First-principles data

According to r²SCAN+rVV10, Na2In2SiSe6 (Cc) has a volume of 28 Å3/atom.
According to r²SCAN+rVV10, Li₂GeSe₃ (Cc) has a volume of 23 Å3/atom.
According to r2SCAN meta-GGA, CaHg₂O₂ (P6₃/mmc) has a volume of 20 Å3/atom.
At the r2SCAN meta-GGA level, Ni₂Ir₃Zn₃ (Amm2) shows a volume of 13 Å3/atom.
According to r²SCAN+rVV10, MoInB (Cmcm) has a volume of 15 Å3/atom.
According to r²SCAN+rVV10, Sn4As2Se (R-3m) has a volume of 26 Å3/atom.
According to r2SCAN meta-GGA, CsAuU₂V₂O₁₂ (Pc) has a volume of 18 Å3/atom.
At the r²SCAN+rVV10 level, Al₈Cr₇Se₂₀ (R3m) shows a volume of 23 Å3/atom.
According to r2SCAN meta-GGA, Mg₃CdO₄ (I4/mmm) has a volume of 10 Å3/atom.
At the r2SCAN meta-GGA level, LaAl(BO₃)₂ (R3̄) shows a volume of 11 Å3/atom.
At the r²SCAN+rVV10 level, Li₃Mg₂Al₇Sb₄Te₈ (P1) shows a volume of 30 Å3/atom.
At the r2SCAN meta-GGA level, SrAl₃Si (P4/nmm) shows a volume of 21 Å3/atom.
At the r2SCAN meta-GGA level, HfTaWC3 (P63mc) shows a volume of 11 Å3/atom.
According to r2SCAN meta-GGA, AlBr (F4̄3m) has a volume of 44 Å3/atom.
At the r2SCAN meta-GGA level, BaSrTi2Si2O10 (Pc) shows a volume of 13 Å3/atom.
At the HSE06 hybrid DFT level, Li₂NdAlO₄ (I4̄2m) shows a volume of 11 Å3/atom.
At the r2SCAN meta-GGA level, Ac₂Si₂S₇ (P2₁/c) shows a volume of 24 Å3/atom.
According to r2SCAN meta-GGA, ZnGe₂I₆ (P3̄m1) has a volume of 36 Å3/atom.
At the r²SCAN+rVV10 level, Tl₂Nb₄O₁₁ (C2) shows a volume of 15 Å3/atom.
At the r2SCAN meta-GGA level, CsBaAu₂Al (Cmcm) shows a volume of 39 Å3/atom.
According to r2SCAN meta-GGA, FeCoH (P2/m) has a volume of 10 Å3/atom.
According to r²SCAN+rVV10, Rb₈Hg₄AlVSi₂Te₁₆ (P4̄2m) has a volume of 34 Å3/atom.
As measured, MnB2 (P6/mmm) has a volume of 7.93 Å³/atom (diffraction). According to r2SCAN meta-GGA, ReB2-type MnB₂ (P6₃/mmc) has a volume of 8 Å3/atom.
According to r2SCAN meta-GGA, Mn₃Fe₃Ge₂ (P6̄m2) has a volume of 13 Å3/atom.